Q: What does r2SCAN meta-GGA give for Cu1 Hg1 In1 Te3 (No. 8)?
A: The lattice constant a is 14.89 Å, the lattice constant b is 4.483 Å, the lattice constant c is 6.354 Å, the density is 6.595 g/cm³, the mean distance to the nearest neighbour is 2.658 Å and the β of the conventional cell is 115.3 °.

Task: estimate the HSE06 hybrid DFT result for Al5 As1 In1 Sb5 (No. 156) (at 6 GPa).
Answer: lattice constant a 4.231 Å, lattice constant c 20.68 Å, density 4.835 g/cm³, mean distance to the nearest neighbour 2.558 Å, shortest distance from Al to its first shell of neighbours 2.394 Å and longest distance from Al to its first shell of neighbours 2.594 Å

Q: What does r²SCAN+rVV10 give for HgCN2 (P21/c) (+3% biaxial strain in the (010) plane)?
A: The lattice constant a is 5.651 Å, the lattice constant b is 6.834 Å, the lattice constant c is 6.926 Å, the density is 6.418 g/cm³, the mean distance to the nearest neighbour is 1.433 Å and the shortest distance from C to its first shell of neighbours is 1.185 Å.
Measurements on HgCN2 (P21/c) find a = 5.552 Å (diffraction by Liu et al., on the paper's own axes).

Task: estimate the DFT (PBEsol) result for Li1 Se1 (No. 2).
Answer: lattice constant a 4.338 Å, lattice constant b 4.480 Å, lattice constant c 5.261 Å, density 3.487 g/cm³ and mean distance to the nearest neighbour 2.517 Å

Q: What does HSE06 hybrid DFT give for ordered Sc0.875In0.125N (No. 123)?
A: The lattice constant a is 3.186 Å, the lattice constant c is 18.07 Å, the density is 4.902 g/cm³ and the mean distance to the nearest neighbour is 2.235 Å.

Task: estimate the r2SCAN meta-GGA result for ordered Zn2Si0.5Ge0.5O4 (No. 216).
Answer: lattice constant a 8.237 Å, density 5.826 g/cm³ and mean distance to the nearest neighbour 1.820 Å

Q: What does r2SCAN meta-GGA give for ordered In0.5Ga0.5AsO4 (No. 5) (remark: doubtful: two programs disagree under PBEsol)?
A: The lattice constant a is 6.955 Å and the lattice constant b is 7.036 Å.

Q: What does r2SCAN meta-GGA give for Ni1 V2 (No. 69) (+2% biaxial strain in the (010) plane)?
A: The lattice constant a is 3.303 Å, the lattice constant b is 3.747 Å, the lattice constant c is 11.94 Å, the density is 7.218 g/cm³, the mean distance to the nearest neighbour is 2.497 Å and the shortest distance from V to its first shell of neighbours is 2.497 Å.

Task: estimate the r2SCAN meta-GGA result for Al2 Be1 N4 Si1 (No. 121).
Answer: lattice constant a 4.221 Å, lattice constant c 8.444 Å, density 3.247 g/cm³ and mean distance to the nearest neighbour 1.793 Å

Q: What does r2SCAN meta-GGA give for B1 N4 P1 Si1 (No. 146)?
A: The lattice constant a is 4.579 Å, the lattice constant c is 13.55 Å, the density is 2.549 g/cm³, the mean distance to the nearest neighbour is 1.494 Å, the shortest distance from B to its first shell of neighbours is 1.445 Å and the longest distance from B to its first shell of neighbours is 1.445 Å.

Task: estimate the DFT (PBEsol) result for Hg6 Se1 Te5 (No. 115).
Answer: lattice constant a 4.577 Å, lattice constant c 19.21 Å, density 7.924 g/cm³ and mean distance to the nearest neighbour 2.783 Å

Q: What does HSE06 hybrid DFT give for As1 B4 P1 Sb2 (No. 160) (+1% uniaxial strain along [11-20])?
A: The lattice constant a is 3.503 Å, the lattice constant c is 34.35 Å, the density is 5.328 g/cm³, the mean distance to the nearest neighbour is 2.072 Å, the shortest distance from Sb to its first shell of neighbours is 2.184 Å and the longest distance from Sb to its first shell of neighbours is 2.278 Å.

Task: estimate the r²SCAN+D3(BJ) result for ZrS2 (R-3m) (at 1 GPa).
Answer: lattice constant a 3.659 Å, lattice constant c 17.51 Å, density 3.812 g/cm³, mean distance to the nearest neighbour 2.557 Å, shortest distance from S to its first shell of neighbours 2.557 Å and longest distance from S to its first shell of neighbours 2.557 Å
Experiment gives ZrS2 (P-3m1) at ambient pressure a density of 3.82 g/cm³ (pycnometry).

Q: What does r2SCAN meta-GGA give for As2 In4 N1 P1 (No. 82)?
A: The lattice constant a is 5.796 Å, the lattice constant c is 11.40 Å, the density is 5.670 g/cm³, the mean distance to the nearest neighbour is 2.357 Å and the mean distance from As to its 4 nearest neighbours is 2.640 Å.

Q: What does r2SCAN meta-GGA give for C3 Si1 Ti1 V1 (No. 156)?
A: The lattice constant a is 3.161 Å, the lattice constant c is 8.029 Å, the density is 3.893 g/cm³, the mean distance to the nearest neighbour is 1.924 Å, the shortest distance from Ti to its first shell of neighbours is 2.003 Å and the longest distance from Ti to its first shell of neighbours is 2.111 Å.

Q: What does r2SCAN meta-GGA give for ordered Cd0.5Hg0.5Se (No. 123)?
A: The lattice constant a is 4.044 Å, the lattice constant c is 5.707 Å, the density is 8.381 g/cm³ and the mean distance to the nearest neighbour is 2.853 Å.